Benchmark for Co2(AsO4)Cl (P21/m)

Volume: calculated: DFT-PBEsol 13.43 Å³/atom; DFT-PBE 14.25 Å³/atom; DFT (r2SCAN) 13.87 Å³/atom; r2SCAN+U 14.1 Å³/atom | expt.: 13.98 Å³/atom (diffraction)